* tetragonal LaOCl (P4/nmm): DFT-PBE a 4.129 Å, unit-cell edge length c 6.986 Å, volumetric mass density 5.307 g/cm³, mean nearest-neighbour distance 2.661 Å [experiment: a = 4.107, c = 6.865 Å (powder X-ray diffraction), density 5.41 g/cm³]
* NiCu7 (Fm-3m): PET-OMat-S (machine-learned potential) ΔHf 0.00 eV atom⁻¹
* LaPrV2O6 (P4/mmm): CHGNet 0.3.0 (machine-learned potential) polycrystalline shear modulus in the Voigt-Reuss-Hill approximation 37.19 GPa, Young's modulus (Voigt–Reuss–Hill average) 103.6 GPa, C11 202.4 GPa, C12 141.0 GPa, C13 137.5 GPa, C33 214.1 GPa
* Cs2AuCoF6 (Fm-3m), at the lattice parameters of Cs2AgCoF6: DFT-PBEsol (remark: doubtful) mean bond length between the Au site and its 6 nearest neighbours 2.381 Å
* H2PbFe2As2O10 (C2/m), -2% biaxial strain in the (100) plane: DFT-PBE average volume per atom 11.7 Å^3/atom [experiment: unstrained H2PbFe2As2O10 (C2/m): volume 11.50 Å³/atom (diffraction)]
* Ta2NbGe6 (C222), +3% biaxial strain in the (010) plane: DFT-PBEsol average volume per atom 16.6 Å^3/atom
* InNbO2 (R-3m): MACE-MPA-0 (machine-learned potential) (remark: without LO-TO splitting) highest-frequency Γ mode without LO–TO splitting 443 cm-1
* Fe4STe3 (Pmm2), biaxial ε∥ = +1%, (100) plane: PET-OMat-S (machine-learned potential) E_strained − E_unstrained 0.365 meV atom⁻¹, avg. in-plane stress (+ = tension) 0.115 GPa
* hexagonal La2O3 (P-3m1): PET-OMat-S (machine-learned potential) average volume per atom 16.6 Å^3/atom [experiment: La2O3 (Ia-3): volume 18.62 Å³/atom (diffraction)]
* Nb2Se3 (P21/m): GFN1-xTB (tight binding) average volume per atom 18.2 Å^3/atom [experiment: volume 20.02 Å³/atom (diffraction)]
* SnS2 (Fd-3m), ε = +1.6% along [111], all other strain components zero: DFT-PBEsol directional harmonic mean hole mass ⟨1/mh*⟩⁻¹ 0.832 mₑ, E_strained − E_unstrained 1.474 meV atom⁻¹, axial stress under uniaxial loading (tensile positive) 1.353 GPa
* TaNbV3Mn (R3m): DFT (LDA) calculated bandgap energy 0.00 eV
* Ge3Si2 (R3m), -2.4% biaxial strain in (0001), no Poisson relaxation: GFN1-xTB (tight binding) E_strained − E_unstrained 16.80 meV atom⁻¹, avg. in-plane stress (+ = tension) -5.094 GPa
* B2 RuAl: DFT-PBEsol C44 137.1 GPa, Poisson's ratio (Voigt–Reuss–Hill average) 0.278, isotropic aggregate VP 6.822 km s⁻¹, aggregate shear-wave velocity VS 3.786 km s⁻¹, Debye temperature ΘD from the average sound velocity 531.5 K [experiment: Poisson's ratio 0.28 (polycrystal, experimental column of Table 8)]
* Na3SbO4 (P-43n), biaxial ε∥ = -1%, (111) plane: PET-OMat-S (machine-learned potential) E_strained − E_unstrained 0.421 meV atom⁻¹, avg. in-plane stress (+ = tension) -0.388 GPa
* Sn2Ge2SeTe3 (Cm), -3% uniaxial strain along [001]: DFT-PBE average volume per atom 29.1 Å^3/atom